{"formula": "UPd2Si2", "sg": "I4/mmm", "case": "+3.6% biaxial strain in the (001) plane", "xc": "r2SCAN", "remark": "doubtful: the cells may be in different spin or electronic states, so their differences needn't come from the stated change", "average volume per atom [A^3/atom]": 17.5, "experiment": "unstrained UPd2Si2 (I4/mmm): volume 17.67 Å³/atom (diffraction)"}
{"formula": "Ba3ScO", "sg": "Pm-3m", "xc": "WC", "average volume per atom [A^3/atom]": 32.1}
{"formula": "Ca2AlGaN2", "sg": "P4mm", "xc": "SCAN", "average volume per atom [A^3/atom]": 15.9}
{"formula": "TiNb2Mo", "sg": "Immm", "xc": "r2SCAN-L", "average volume per atom [A^3/atom]": 17.2}
{"formula": "Mg2CuGaSe4", "sg": "C2", "xc": "PET-MAD-S 1.6 (machine-learned potential)", "average volume per atom [A^3/atom]": 24.1}
{"formula": "Sr2CoWO6", "sg": "Fm-3m", "xc": "r2SCAN", "average volume per atom [A^3/atom]": 12.4, "experiment": "Sr2CoWO6 (P21/c): volume 12.39 Å³/atom (diffraction)"}
{"formula": "In6PBi2Sb3", "sg": "Cm", "case": "+3% uniaxial strain parallel to [001]", "xc": "r2SCAN", "average volume per atom [A^3/atom]": 35.0}
{"formula": "C14H14N4O4", "sg": "P-1", "case": "+1.5% (100) biaxial strain", "xc": "r2SCAN+D3(BJ)", "average volume per atom [A^3/atom]": 9.3, "experiment": "unstrained C14H14N4O4 (P-1): volume 9.93 Å³/atom (298 K, diffraction)"}